{"compound": "ordered Ga0.5Al0.5Bi", "space_group": "P-4m2, tetragonal", "system": "strained +3% in shear between [100] and [001]", "method": "SevenNet-0 (machine-learned potential)", "remark": "without LO-TO splitting", "highest phonon wavenumber at q = 0 (without LO–TO splitting) [1/cm]": 256}
{"compound": "Ga3PO7", "space_group": "R3m, rhombohedral", "method": "GGA-PBEsol", "remark": "without LO-TO splitting", "highest phonon wavenumber at q = 0 (without LO–TO splitting) [1/cm]": 1109}
{"compound": "ordered In0.5Al0.5P", "space_group": "P-4m2, tetragonal", "system": "ε_biax = -1.5% in the (001) plane", "method": "GGA-PBEsol", "remark": "without LO-TO splitting", "highest phonon wavenumber at q = 0 (without LO–TO splitting) [1/cm]": 420}
{"compound": "CrHfC2", "space_group": "P4/mmm, tetragonal", "method": "PET-OMat-S (machine-learned potential)", "remark": "not the ground state; without LO-TO splitting", "highest phonon wavenumber at q = 0 (without LO–TO splitting) [1/cm]": 705}
{"compound": "Mg7Li", "space_group": "P-6m2, hexagonal", "system": "ε_biax = +0.5% in the (0001) plane", "method": "GGA-PBEsol", "remark": "without LO-TO splitting", "highest phonon wavenumber at q = 0 (without LO–TO splitting) [1/cm]": 286}
{"compound": "PbSe", "system": "atomically thin sheet, in-plane uniaxial ε = +0.5%, ⊥ shortest lattice translation", "method": "r²SCAN", "remark": "without LO-TO splitting", "highest phonon wavenumber at q = 0 (without LO–TO splitting) [1/cm]": 179}
{"compound": "ordered Ta0.75Nb0.25S2", "system": "atomically thin sheet, strained +3% along both in-plane axes", "method": "r²SCAN", "remark": "without LO-TO splitting", "highest phonon wavenumber at q = 0 (without LO–TO splitting) [1/cm]": 392}
{"compound": "ordered Hg0.5Zn0.5S", "space_group": "P6_3mc, hexagonal", "system": "under uniaxial strain of +2.4% in the [11-20] direction", "method": "r²SCAN", "remark": "without LO-TO splitting", "highest phonon wavenumber at q = 0 (without LO–TO splitting) [1/cm]": 330}
{"compound": "γ-CuBr", "space_group": "F-43m", "system": "+2% uniaxial strain along [111]", "method": "PBE+D3(BJ)", "remark": "without LO-TO splitting", "highest phonon wavenumber at q = 0 (without LO–TO splitting) [1/cm]": 156, "measured": "unstrained CuBr (F-43m): highest zone-centre phonon = 138 cm⁻¹ (single crystal, 80 K, Raman)"}
{"compound": "AlBSb2", "system": "atomically thin sheet", "method": "GGA-PBEsol", "remark": "without LO-TO splitting", "highest phonon wavenumber at q = 0 (without LO–TO splitting) [1/cm]": 675}
{"compound": "WC-type VN", "system": "under uniaxial strain of +3% in the [1-100] direction", "method": "GFN1-xTB (tight binding)", "remark": "without LO-TO splitting", "highest phonon wavenumber at q = 0 (without LO–TO splitting) [1/cm]": 393}
{"compound": "ordered Mg0.25Cd0.5Zn0.25S", "space_group": "I-4, tetragonal", "method": "GGA-PBE", "remark": "without LO-TO splitting", "highest phonon wavenumber at q = 0 (without LO–TO splitting) [1/cm]": 339}
{"compound": "ordered GaTe0.75S0.25", "space_group": "P3m1, trigonal", "method": "PBE+D3", "remark": "without LO-TO splitting", "highest phonon wavenumber at q = 0 (without LO–TO splitting) [1/cm]": 291}
{"compound": "WNbO5", "space_group": "I4mm, tetragonal", "method": "MACE-MPA-0 (machine-learned potential)", "remark": "without LO-TO splitting", "highest phonon wavenumber at q = 0 (without LO–TO splitting) [1/cm]": 848}
{"compound": "Ni6MoNb", "space_group": "P-6m2, hexagonal", "method": "MACE-MPA-0 (machine-learned potential)", "remark": "without LO-TO splitting", "highest phonon wavenumber at q = 0 (without LO–TO splitting) [1/cm]": 236}
{"compound": "ZnSO4", "space_group": "F-43m", "system": "at 1.5 GPa", "method": "PET-OMat-S (machine-learned potential)", "remark": "without LO-TO splitting", "highest phonon wavenumber at q = 0 (without LO–TO splitting) [1/cm]": 1133}
{"compound": "ordered Ga0.8Al0.2N", "space_group": "R3m, rhombohedral", "method": "PET-MAD-S 1.6 (machine-learned potential)", "remark": "without LO-TO splitting", "highest phonon wavenumber at q = 0 (without LO–TO splitting) [1/cm]": 786}
{"compound": "Zn4ZrP2Bi2", "space_group": "P4/mmm, tetragonal", "method": "MACE-MPA-0 (machine-learned potential)", "remark": "without LO-TO splitting", "highest phonon wavenumber at q = 0 (without LO–TO splitting) [1/cm]": 312}
{"compound": "NiAs-type CrTe", "method": "GGA-PBEsol", "remark": "without LO-TO splitting", "highest phonon wavenumber at q = 0 (without LO–TO splitting) [1/cm]": 229}
{"compound": "AgKGeF6", "space_group": "F-43m, cubic", "method": "GGA-PBE", "remark": "without LO-TO splitting", "highest phonon wavenumber at q = 0 (without LO–TO splitting) [1/cm]": 558}
{"compound": "BaSrCa2Sn2", "space_group": "Pmn21", "method": "PET-OMAD-S (machine-learned potential)", "remark": "without LO-TO splitting", "highest phonon wavenumber at q = 0 (without LO–TO splitting) [1/cm]": 176}
{"compound": "PdRb2Br4", "space_group": "P4/mmm, tetragonal", "method": "GGA-PBEsol", "remark": "without LO-TO splitting", "highest phonon wavenumber at q = 0 (without LO–TO splitting) [1/cm]": 255}
{"compound": "FeS2", "space_group": "Pnnm, orthorhombic", "system": "at the lattice parameters of FeSe2", "method": "r²SCAN", "remark": "without LO-TO splitting", "highest phonon wavenumber at q = 0 (without LO–TO splitting) [1/cm]": 330, "measured": "unstrained FeS2 (pyrite, cubic, Pa-3): highest zone-centre phonon = 430 cm⁻¹ (single crystal, 300 K, micro-Raman)"}
{"compound": "KTiSn2O6", "space_group": "Amm2", "method": "SevenNet-0 (machine-learned potential)", "remark": "without LO-TO splitting", "highest phonon wavenumber at q = 0 (without LO–TO splitting) [1/cm]": 762}